Simulation summary

| Crystal | Symmetry | System | Functional | Remark | Volume [A^3/atom] | expt. |
|---|---|---|---|---|---|---|
| Cu$_2$GaLaTi | I$\bar{4}$m2 | - | r²SCAN | - | 18.6 | - |
| GaInP$_6$Y$_4$ | Cm | - | PBEsol | - | 25.4 | - |
| FLa$_2$NSe | C2/m | - | r2SCAN+SOC | - | 22.1 | - |
| InMgSc$_2$ | C2/m | - | r²SCAN | - | 22.4 | - |
| GeSbSc$_2$ | R$\bar{3}$m | - | MACE-MPA-0 (machine-learned potential) | - | 23.3 | - |
| Ag$_2$Ga$_2$S$_3$Te | P3m1 | P = 1 GPa | rVV10 | - | 24.2 | - |
| Ba2LaNbO6 | I4/m | -1.6% uniaxial strain along [100] | HSE06 | - | 15.9 | unstrained Ba2LaNbO6 (C2/m): volume = 16.10 Å³/atom (diffraction) |
| Cd$_3$SSe$_4$Zn$_2$ | Imm2 | +0.75% biaxial strain parallel to (001) | r²SCAN | - | 25.7 | - |
| CsF$_6$HgY | P312 | - | PBEsol | - | 22.1 | - |
| Co2Pt8ZnCd | I4/mmm | at 15 GPa | PBEsol | - | 13.7 | - |
| IrB | P63/mmc | - | PBEsol | - | 10.3 | - |
| ordered GeS0.2Se0.2Te0.6 | Cm, no. 8 | ε_biax = +2% in the (001) plane | LDA | - | 24.3 | - |
| Ac$_4$N$_2$Se$_3$ | C2/m | - | r²SCAN | doubtful: this method may have relaxed the cell to another structure than the given one | 29.7 | - |
| Ag$_3$Al$_2$TaTi$_4$ | P4mm | - | r²SCAN | - | 16.6 | - |
| HfS$_3$TeZr | P3m1 | -0.75% biaxial strain parallel to (0001) | optB86b-vdW | - | 23.7 | - |
| C | Fd$\bar{3}$m | - | SCC-DFTB (tight binding) | - | 5.6 | volume = 5.67 Å³/atom (293 K, diffraction) |
| CaZn2GaAl | C2 | - | PBEsol | - | 18.5 | - |
| SrAl2Si2O8 | P-3 | - | r2SCAN+rVV10 | - | 13.6 | - |
| AgTeF6 | Fm-3m | - | SevenNet-0 (machine-learned potential) | - | 21.4 | - |
| Al$_2$Au$_2$HfZr | Amm2 | - | r2SCAN+D3(BJ) | - | 18.2 | - |
| BaGa$_2$Mg$_4$Si | P4/mmm | - | r2SCAN+rVV10 | - | 23.7 | - |
| NiAs-type MgTe | P6$_3$/mmc | +1.5% biaxial strain parallel to (0001) | r2SCAN+D3(BJ)-ATM | - | 26.5 | unstrained MgTe (P63mc): volume = 32.42 Å³/atom (diffraction) |
| CsBe4P3 | P4/mmm | - | LAK | - | 17.3 | - |
| In$_2$Mg$_3$Pd$_4$ | P$\bar{3}$m1 | - | PET-MAD-S 1.6 (machine-learned potential) | - | 16.9 | - |
| HfPdZn$_4$ | P4/mmm | - | PBEsol | - | 14.9 | - |
| AgCl$_4$Cu$_2$ | I$\bar{4}$ | - | r²SCAN | - | 23.4 | - |
| Al$_3$Ir$_2$RhRu$_3$Ti$_3$ | Imm2 | - | HSE06 | - | 13.7 | - |
| AgCa$_2$Se$_4$Y | P2/m | - | SevenNet-l3i5 (machine-learned potential) | - | 25.5 | - |
| C$_5$Mo$_2$TaW$_2$ | P3m1 | - | SCAN | - | 10.5 | - |
| ordered Sr$_{0.25}$Ca$_{0.75}$Cl$_2$ | Pm$\bar{3}$m | - | mBEEF | - | 26.8 | - |
| AgO$_2$Sr | C2/m | [001] axis strained uniaxially by +1.2% | LDA | - | 14.7 | - |
| AsNb | I4$_1$md | - | PET-MAD-S 1.6 (machine-learned potential) | - | 17.6 | volume = 17.39 Å³/atom (diffraction) |